DFT results

| compound | symmetry | theory | result | observed |
|---|---|---|---|---|
| Ba2HgO2Cl2 | C2/m | r²SCAN | lowest optical phonon at the zone centre (negative if imaginary) 71.45 cm⁻¹; mean electronic relative permittivity 3.373; long-wavelength refractive index (mean over directions) 1.837 | - |
| Sc3HfAl2Rh6 | Immm | SevenNet-l3i5 (machine-learned potential) | bulk modulus 168 GPa | - |
| sodium antimony disulfide | R3m | LC-ωPBE | calculated smallest direct gap 6.004 eV | NaSbS2 (alloy, Fm-3m): smallest direct gap 2.0 eV (film, optical absorption) |
| TiIn | P4/mmm | MACE-MPA-0 (machine-learned potential) | volume 19.1 Å³/atom | - |